Computed values

With optB86b-vdW, we obtain for rhombohedral LuOCl (R-3m) a formation energy per atom of -3.26 eV/atom. Measurements on it find a formation enthalpy of -976.9 kJ/mol, or -3.375 eV/atom (powder, average of published experimental values). With PBE, we obtain for tetragonal Li2TiSiO5 (P4/nmm) a formation energy per atom of -2.72 eV/atom. With r2SCAN, we obtain for trigonal LiY2CuSe4 (P3m1) a formation energy per atom of -1.68 eV/atom. Calculations on cubic CrMnOsAl (F-43m) with r2SCAN yield a formation energy per atom of -0.30 eV/atom. With r2SCAN, we obtain for CuSO4 (P4/n) a formation energy per atom of -1.18 eV/atom. In experiments on CuSO4 (chalcocyanite, Pnma), the formation enthalpy is -184.36 kcal/mol. With HSE06, we obtain for orthorhombic KCu2O2 (Cmcm) a formation energy per atom of -0.88 eV/atom. Calculations on NdZn (Pm-3m) with r2SCAN yield a formation energy per atom of -0.34 eV/atom. With r2SCAN+U, we obtain for ZnMn6O7 (R-3m) a formation energy per atom of -1.91 eV/atom. With r2SCAN+rVV10, we obtain for Li2AgSb (Fm-3m) a formation energy per atom of -0.43 eV/atom. With r2SCAN, we obtain for tetragonal Zr6NiSi2 (I4/m) a formation energy per atom of -0.61 eV/atom. With PBE, we obtain for orthorhombic ordered Mg0.5Zn0.5O (Pna21) a formation energy per atom of -2.03 eV/atom. With r2SCANh, we obtain for tetragonal Be3As2 (I-42d) a formation energy per atom of -0.19 eV/atom.